ZrTa₂Rh₉ [No. 164] (+1% [112̄0] uniaxial strain) was studied in HSE06, where its volume equals 15 Å³ per atom.

Within r2SCAN+SOC, NbMo₂C [No. 63] is found to have a volume of 13 Å³ per atom.

Nb₂Ni₃Co [No. 166] was studied in HSE06, where its volume equals 13 Å³ per atom.

InTaO4 [C2/m] (-0.75% uniaxial strain along [010]) was studied in PBEsol, where its volume equals 14 Å³ per atom. Experiment gives unstrained InTaO4 (P2/c) a volume of 11.98 Å³/atom (diffraction).

Within HSE06, CsSiS₃ [No. 2] (remark: doubtful: the cell's symmetry or starting geometry may have kept it from a lower structure) is found to have a volume of 29 Å³ per atom.

Within LDA, alpha-Ti [P63/mmc] is found to have a volume of 16 Å³ per atom. In the lab, Ti (P63/mmc) shows a volume of 17.64 Å³/atom (diffraction).

Within LDA, ilmenite-type ZnTiO3 [R-3] is found to have a volume of 10 Å³ per atom.

Within optB88-vdW, CsRbSbF5 [Amm2] (-0.8% biaxial strain in the (100) plane) is found to have a volume of 20 Å³ per atom.

Within SevenNet-l3i5 (machine-learned potential), Zn₅S₄Se [No. 160] is found to have a volume of 21 Å³ per atom.

La2CuBiS5 [Ima2] was studied in HISS, where its volume equals 22 Å³ per atom.

potassium carbodiimide [No. 12] was studied in MACE-MPA-0 (machine-learned potential), where its volume equals 18 Å³ per atom.

Within PBEsol, MoIr [No. 123] is found to have a volume of 15 Å³ per atom. When MoIr (Pmma) is measured, the volume is 14.64 Å³/atom (diffraction).

Within LDA, Zr2AlSi2 [Immm] is found to have a volume of 17 Å³ per atom.

SrScIr₄ [No. 216] was studied in PBEsol+U, where its volume equals 18 Å³ per atom.

SrAuP [No. 187] was studied in PBEsol, where its volume equals 23 Å³ per atom.

Within r2SCAN+SOC, CaYPt₂ [No. 123] is found to have a volume of 21 Å³ per atom.

TaPd [No. 129] ((001) biaxial strain, ε = -1.5%) was studied in HSE06, where its volume equals 16 Å³ per atom.

CsNa₂Bi [No. 59] was studied in LDA, where its volume equals 38 Å³ per atom.

Ta₄ZnC₂P [No. 187] was studied in MACE-MPA-0 (machine-learned potential), where its volume equals 14 Å³ per atom.

ScPt₇ [No. 225] was studied in HSE06, where its volume equals 15 Å³ per atom.

Within r2SCAN+SOC, BaSc₂As₂ [No. 139] is found to have a volume of 27 Å³ per atom.

RbLiZnS2 [C2/c] was studied in optB88-vdW, where its volume equals 22 Å³ per atom.

NaAlSnS₄ [No. 82] was studied in r2SCAN+SOC, where its volume equals 26 Å³ per atom.

MgInBr₃ [No. 221] was studied in r2SCAN, where its volume equals 30 Å³ per atom. Experiment gives MgInBr3 (Pnma) a volume of 28.69 Å³/atom (diffraction).

Within PET-OMat-S (machine-learned potential), Ti₆IrBi [No. 200] ((001) biaxial strain, ε = +1.5%) is found to have a volume of 17 Å³ per atom.

Within PBEsol, Zr4CoPd [P4/mmm] is found to have a volume of 19 Å³ per atom.

Within PET-OMat-S (machine-learned potential), NiMgGa [No. 38] is found to have a volume of 17 Å³ per atom.

ZrNbMn₂ [No. 123] was studied in PBEsol, where its volume equals 15 Å³ per atom.

HfZr4Ag [P4/mmm] was studied in PET-OMAD-S (machine-learned potential), where its volume equals 21 Å³ per atom.

Within r2SCAN, Ta₆C₅ [No. 12] is found to have a volume of 12 Å³ per atom.

Within r2SCAN, NaHgSbSe₄ [No. 82] is found to have a volume of 33 Å³ per atom.

Ni₂Al [No. 140] (at 8 GPa) was studied in r2SCAN-L, where its volume equals 12 Å³ per atom.